Calculated properties

r²SCAN gives a neutral Zn vacancy defect (Vac_Zn) in ZnPtTb₂ (Fm3̄m, No. 225) (remark: 4f moments left out) a vacancy-induced change in total magnetic moment of 0.00 μ_B.
HSE06, as a correction to r²SCAN+rVV10 predicts that Ga₂Cu₂TeS₃(201̄) (C2, No. 5) has an IP (HSE06) of 5.74 eV and a HSE06 electron affinity of 3.93 eV.
r²SCAN predicts that ScGdO₂ (R3̄m, No. 166) has an atomic volume of 17.4 Å³ per atom.
r²SCAN+rVV10 gives a neutral Al vacancy defect (Vac_Al) in AlCsO₂ (Fd3̄m, No. 227) a vacancy-induced change in total magnetic moment of 3 μ_B.
r²SCAN predicts that KInO2 (R-3m) has a ΔEf of -1.82 eV/atom.
r²SCAN gives Ni₃W(011) (Pmmn, No. 59) (spin-unpolarized) a surface energy per unit area of 2.84 J m-2.
r²SCAN, with HSE06's ε∞ gives LiGdO2 (Pnma) a highest zone-centre phonon wavenumber with the longitudinal-optical (LO) correction of 703 1/cm.
r²SCAN gives Hf3CuGa3 (Cmcm) a ΔEf of -0.47 eV/atom.
r²SCAN gives Au₅Ta (C2/m, No. 12) a shear modulus of 26 GPa and a Young modulus of 74 GPa.
r²SCAN gives ReSn₁₁Sr₄O₁₆ (P1, No. 1) a maximum magnetic moment on an individual atom of 0.42 μ_B, a volume magnetization μ0M of 0.00 T and an energy of the lowest non-ferromagnetic order relative to the ferromagnetic state of -2 meV per magnetic atom.
r²SCAN+rVV10 gives Cs4TlBi3 (P21/c) a mean specific surface energy of the Wulff polyhedron of 0.27 J m-2, a proportion of the equilibrium particle surface occupied by the dominant facet type of 31 %, a Wulff shape flatness of 1.05, a Wulff shape elongation of 1.3, a sphericity of the equilibrium crystal shape of 0.92 and a nanoparticle formation energy (size 5 nm) of -0.386 eV/atom.
G0W0@r²SCAN (with r²SCAN's spin-orbit coupling added) predicts that In2GeSiSe6 (P31m) has a minimum vertical band gap from one-shot GW with spin-orbit coupling of 1.99 eV and a calculated G0W0+SOC direct–fundamental gap difference of 0.26 eV.
r²SCAN+rVV10 gives IrSr₂O₅ (Pnma, No. 62) a maximum magnetic moment on an individual atom of 1.02 μ_B, a volume magnetization μ0M of 0.00 T and an energy of the lowest non-ferromagnetic order relative to the ferromagnetic state of -56 meV per magnetic atom.
r²SCAN+rVV10 predicts that SnHgCu₂Te₂S₂ (Fmm2, No. 42) has a mass per unit volume of 6.31 g/cm3, a signed distance to the hull of all other phases (positive above) of 78 meV per atom and a crystal binding energy relative to isolated atoms of 3.18 eV/atom.
r²SCAN gives HoThNi2 (Amm2) a ΔEf of -0.43 eV/atom.
r²SCAN predicts that CoFeSi₂ (P2₁, No. 4) has a bulk elastic modulus of 234 GPa.
r²SCAN+rVV10 gives SrIF (P4/nmm) a ΔEf of -3.17 eV/atom.
r²SCAN gives WSi₁₅C₁₆ (I4̄3m, No. 217) an atomic volume of 10.6 Å³ per atom.
r²SCAN gives RbPd3O6 (C2/m) a mass per unit volume of 5.02 g/cm3, a signed distance to the hull of all other phases (positive above) of -5 meV per atom and a crystal binding energy relative to isolated atoms of 3.74 eV/atom.
r²SCAN predicts that C11b WSi₂(110) (remark: on (110), with the saddle 0.66 eV below the gas) has a dissociative adsorption barrier of gas-phase H₂ (r2SCAN) of 0 eV.
HSE06 gives AuSm₃O₆ (P1̄, No. 2) (remark: 4f levels left out) a calculated direct band gap of 3.49 eV and a calculated electronic band gap Eg with SOC included of 3.45 eV.
r²SCAN gives Al₂Mg₅(112) (Ibam, No. 72) an E_vac − EF of 3.91 eV.
r²SCAN+rVV10 predicts that Co₃Sc₂Si (P6₃/mmc, No. 194) (spin-unpolarized) has an atomic volume of 13.2 Å³ per atom. In experiments on Co3Sc2Si (P63/mmc), the volume is 13.96 Å³/atom (diffraction).
r²SCAN gives Zr₃Tl₂Se₆ (C2/m, No. 12) a ΔEf of -1.31 eV/atom.
r²SCAN, against HSE06's band edges predicts that Sn on Bi's site in α-Bi2O3 (P21/c) has a donor ionization energy ΔED from the conduction band edge of 1.38 eV, an acceptor transition level relative to the valence band maximum of 1.99 eV and a deepest defect transition level, from the nearer of the VBM and CBM of 1.38 eV.
r²SCAN gives NiBa₂Si₃ (P6̄2m, No. 189) a bulk elastic modulus of 53 GPa.
r²SCAN predicts that La₃Te₂S(112̄0) (P3̄m1, No. 164) has an adsorption energy of intact H₂ (r²SCAN) of -0.25 eV.
r²SCAN gives the (112) surface of MoFe2B4 (Immm) (remark: on (112), next to B, Fe and Mo) a r2SCAN energy of N₂ fragments coadsorbed on neighboring sites of -0.35 eV.
the study of doping limits (r²SCAN+rVV10, against HSE06's band edges) predicts that kesterite Cu2ZnSnSe4 (I-4) has a p-type doping limit above the VBM of 0.06 eV and an n-type Fermi-level limit below EC of 0.24 eV.
r²SCAN+rVV10 predicts that Al₈In₃VSb₁₂(001) (P1, No. 1) has a surface energy per unit area of 0.78 J m-2.
r²SCAN predicts that GaCoFe₁₄(110) (Cmmm, No. 65) has a surface energy per unit area of 2.48 J m-2.
r²SCAN gives Hf₃Mg (Pm3̄m, No. 221) a ΔEf of 0.10 eV/atom.